DFT results

r2SCANh run on Ag8MnAs7Se16 (P-1) finished: calculated Eg = 0.00 eV
G0W0 with spin-orbit coupling run on 4H-SnS₂ (P6₃mc, No. 186) finished: calculated Eg = 2.15 eV [observed: band gap 2.22 eV (4-layer polytype, optical absorption)]